Q: What does DFT-HSE06 give for chalcopyrite CuBS2?
A: The calculated band gap is 2.77 eV.
When CuBS2 (I-42d) is measured, the band gap is 3.61 eV (powder, UV-Vis diffuse reflectance).

Task: estimate the DFT-r2SCAN result for GaAlO3 (R-3).
Answer: calculated band gap 4.98 eV
As measured, GaAlO3 (alloy, R-3c) has a band gap of 6.45 eV (film, XPS energy-loss onset).

Task: estimate the r²SCAN+rVV10 result for orthorhombic TlAgSe2 (Pna2_1).
Answer: calculated band gap 0.00 eV
Experiment gives TlAgSe2 (phase not stated) a band gap of 0.72 eV.

Task: estimate the DFT-HSE06 result for monoclinic HfTaO3N (P2_1/c).
Answer: calculated band gap 3.57 eV
In experiments on Ta0.5Hf0.5N0.5O1.5 (alloy, P21/c), the band gap is 2.27 eV (diffuse reflectance).

Q: What does DFT-HSE06 give for La3Ga3Mo2O12 (P1)?
A: The calculated band gap is 2.79 eV.

Task: estimate the r²SCAN0 result for rhombohedral BaPd7ClF15 (R3).
Answer: calculated band gap 3.88 eV

Task: estimate the HSEsol result for monoclinic LiMg2Al2PTe4 (P2_1).
Answer: calculated band gap 3.06 eV

Q: What does an optimally tuned hybrid give for orthorhombic MgSi2O5 (Pbcn)?
A: The calculated band gap is 9.09 eV.

Q: What does HSEsol give for monoclinic PbIn15Se8S16 (Pm)?
A: The calculated band gap is 1.22 eV.

Q: What does DFT-r2SCAN give for Zn2SiO5 (Imm2)?
A: The calculated band gap is 2.93 eV.

Q: What does DFT-r2SCAN give for trigonal Ti5V7Ge8C8 (P-3m1)?
A: The calculated band gap is 0.00 eV.

Q: What does DFT-r2SCAN give for SrIr2Si2 (I4/mmm)?
A: The calculated band gap is 0.00 eV.

Task: estimate the DFT-r2SCAN result for zircon-type scandium orthoarsenate (I4_1/amd).
Answer: calculated band gap 4.61 eV

Task: estimate the DFT-HSE06 result for Ag15CuBe8Ge8O32 (C2).
Answer: calculated band gap 1.48 eV

Task: estimate the DFT-HSE06 result for GaSbSiSe2 (P63mc).
Answer: calculated band gap 1.35 eV

Q: What does DFT-HSE06 give for orthorhombic Mg7AlSbTe7 (Pmm2)?
A: The calculated band gap is 2.74 eV.